DFT results

crystal; space group; case; method; remark; result; experiment
zinc-blende GaP; -; under biaxial strain of +1.2% in the (001) plane; PBE+D3(BJ); -; calculated electronic band gap 1.47 eV; unstrained GaP (F-43m): band gap = 2.24 eV (300 K)
ordered In0.5Ga0.5N; P3m1; under biaxial strain of +2.4% in the (0001) plane; PBEsol; doubtful: the gap is so narrow that the bands may be inverted; electron band mass 0.04 m_0; -
B2 CoGa; Pm-3m; -; WC; -; "density of states N(E) averaged over approximately E_F ± 0.2 eV 0.596 states/eV per atom; mean magnitude of the group velocity on the Fermi surface 2.759 10⁵ m/s; polarization-averaged intraband plasma energy 4.251 eV; product of resistivity and electron mean free path, averaged over directions 13.78 10⁻¹⁶ Ω m²"; -
antifluorite Be2C; -; under biaxial strain of +1.5% in the (001) plane; PBEsol; without LO-TO splitting; highest-frequency Γ mode without LO–TO splitting 715 cm^-1; -
cubic perovskite CsCaF3; Pm-3m; -; PBE; -; bulk modulus 47 GPa; bulk modulus = 50.9 GPa (from measured elastic constants)
Nb4Ru2CN; P-3m1; -; revPBE; -; density of states N(E) averaged over approximately E_F ± 0.2 eV 0.670 states/eV per atom; -
ε-TaN; P-62m; under 6 GPa pressure; PBEsol; -; volume per atom 11.0 A^3/atom; TaN (P-62m) at ambient pressure: volume = 11.34 Å³/atom (diffraction)
NbTaVC2; R3m; -; PBE; doubtful: it includes the strain energy of another functional's geometry; formation energy from the elements -0.54 eV/atom; -